First-principles data

## gallium vanadate [Cmcm], NSP calculation
r²SCAN results
calculated band gap: 3.56 eV

## SiBrCl2 [P2_1/c]
DD-RSH-CAM with spin-orbit coupling results
calculated band gap: 7.87 eV

## Li2(NH3)8Te2 [P-1]
r2SCAN+rVV10 results
calculated band gap: 1.78 eV

## Ti2VO5 [C2/c]
HSE06 results
calculated band gap: 1.32 eV

## magnesium tin nitride [Pna2_1]
DD-r2SCANH with spin-orbit coupling results
calculated band gap: 2.74 eV
measured: MgSnN2 (alloy, Fm-3m): band gap = 2.3 eV

## SrCaSn [Pnma], start: r²SCAN
GW (G0W0@r2SCAN) results
calculated band gap: 0.84 eV

## LiCoMnO4 [Imma]
r²SCAN results
calculated band gap: 1.34 eV

## LuSnSbO6 [P312]
DD-RSH-CAM with spin-orbit coupling results
calculated band gap: 3.81 eV

## Y2MoO6 [I-42m]
HSE06 results
calculated band gap: 4.99 eV

## Rb2KAlO3 [Cmme]
HSE06 results
calculated band gap: 4.44 eV

## Pd2S3 [Pmmn]
DD-RSH-CAM with spin-orbit coupling results
calculated band gap: 1.48 eV

## BaMg2P2 [P-3m1]
HSE06 results
calculated band gap: 1.79 eV

## β-copper(II) hypophosphite
HSE06 results
calculated band gap: 4.27 eV

## Sc3InS6 [R3]
HSE06 results
calculated band gap: 2.39 eV

## BaI2·2H2O [C2/c]
HSE06 results
calculated band gap: 4.81 eV

## Au2Sb3 [R-3m]
optB86b-vdW results
calculated band gap: 0.00 eV

## barium triselenide [P-42_1m]
HSE06 results
calculated band gap: 1.90 eV
measured: band gap = 1.6 eV (powder, optical absorption edge)

## MoCoP [Pnma]
r²SCAN results
calculated band gap: 0.00 eV

## Cs2KSbBr6 [Fm-3m]
HSE06 results
calculated band gap: 3.60 eV

## HgCd2Te3 [Cc]
r2SCAN+rVV10 results
calculated band gap: 0.61 eV

## Cu2Ga2Se3S [C2]
HSE06 results
calculated band gap: 1.54 eV
measured: CuGaS0.5Se1.5 (alloy, I-42d): optical gap = 1.67 eV (absorption)

## BaRh2Si9 [C2/c]
HSE06 results
calculated band gap: 0.35 eV

## CaFe2O4-type BaLa2O4
G0W0 with spin-orbit coupling results
calculated band gap: 5.02 eV

## K2Ca3Br8 [C2/m]
HSE06 results
calculated band gap: 5.85 eV